First-principles data

r²SCAN run on β-Sr2SiO4 (P21/c), neutral Si vacancy, Si-rich finished: formation energy E_f = 12.4 eV
r²SCAN run on Ti2GaSb3 (No. 115) (remark: with spin-orbit coupling) finished: energy above the lowest-energy combination of other phases = 41 meV atom⁻¹
r²SCAN run on Pb4Zr3TiO12 (Pm) finished: bulk modulus B = 126 GPa
r²SCAN run on HfCo2Si2 (I4/mmm) finished: cell volume per atom = 13 Å3/atom
r2SCAN+U+rVV10 run on CuFeO3 (No. 2) finished: theoretical density = 5.36 g cm⁻³, energy above the lowest-energy combination of other phases = 117 meV atom⁻¹
r²SCAN run on TbDy (No. 187), (0001) face finished: adsorption energy of the undissociated NH3 molecule with the r²SCAN meta-GGA = -0.86 eV
r2SCAN+rVV10 run on CuPt-type In0.5Ga0.5P, (10-11) face (remark: may be polar) finished: E_surf = 1.1 J m⁻²
r²SCAN run on Ti6O (No. 162), (11-21) face finished: E_surf = 2.2 J m⁻²
r2SCAN with independent particles and HSE06's gap run on Sr3WO6 (tristrontium tungstate) (No. 14), gap: HSE06, wavelength: 589, thickness: 500 finished: polarization anisotropy of the absorption onset = 0.12 eV, abs. coeff. (589 nm) = 0.00 per μm, photovoltaic efficiency limit for an absorber thickness of 500 nm = 0.0 %, ε_∞ (IPA) = 3.93, V_d = 28.3
DD-RSH-CAM with spin-orbit coupling run on ZnSnN2 (zinc tin nitride) (No. 156) finished: computed excess of the smallest direct bandgap over the fundamental bandgap at the DD-RSH-CAM level = 0.25 eV
RPBE run on MgAgSb (F-43m), (100) surface finished: H adsorption energy (RPBE) = 0.169 eV, E_ads of CO (RPBE) = -0.26 eV, RPBE adsorption energy difference ΔE_H − ΔE_CO = 0.43 eV
r²SCAN run on Fe5Ir (No. 65), (131) face finished: E_surf = 2.5 J m⁻²
r²SCAN run on Pt3Au2 (R-3m) finished: surface energy weighted by Wulff facet area fractions = 1.207 J m⁻², Wulff area fraction of the main facet family = 31 %, flatness of the Wulff polyhedron = 1.33, equilibrium morphology sphericity = 0.90, energy of formation of a 5 nm nanocrystal = 0.189 eV per atom
a hybrid's calculation of manganese's light (HSE06 ΔSCF on r2SCAN+U's structure, scaled to measurement) run on Ca6ZrO8 (No. 225) finished: emission energy E_em of Mn²⁺ = 2.101 eV
r²SCAN run on BiInO4 (I41md) finished: bulk modulus B = 152 GPa
r²SCAN run on RuP (ruthenium monophosphide) (No. 62) finished: maximum local magnetic moment = 0.26 μ_B, saturation magnetic polarisation J_s = 0.00 T, abs((N_↑ − N_↓)/(N_↑ + N_↓)) at E_F = 0.00 %, energy of the lowest non-ferromagnetic order relative to the ferromagnetic state = -8 meV per magnetic atom
r2SCAN+rVV10 run on NbSeS (No. 164), (0001) face finished: work function = 5.7 eV
r²SCAN run on Zr5Sn3O (P63/mcm) finished: elongation of the equilibrium crystal shape = 1, flatness of the Wulff polyhedron = 1.2, Wulff area fraction of the main facet family = 42 %, surface energy weighted by Wulff facet area fractions = 1.499 J m⁻², energy of formation of a 5 nm nanocrystal = -0.914 eV per atom, equilibrium morphology sphericity = 0.97
r2SCANh run on Ba7YCu16O16 (No. 121) finished: computed electronic band gap = 0.0 eV
r²SCAN run on CaNb2O6 (calcium metaniobate) (No. 51), (101) face (remark: about 0.9 eV less on a face of like energy) finished: electron affinity at the semilocal level = 3.93 eV, ionisation energy I at the semilocal level = 6.64 eV
r²SCAN run on Cu4TiTe4 (No. 215), (100) face finished: E_surf = 0.3 J m⁻²
HSE run on BaSrZr2O6 (No. 123) finished: net spin moment = 0.0 μB per atom
r²SCAN run on ZrNiH3 (Cmcm), (021) surface, no spin finished: E_surf = 1.4 J m⁻²
r²SCAN run on Ti5Sn3O (No. 193) finished: cell volume per atom = 17 Å3/atom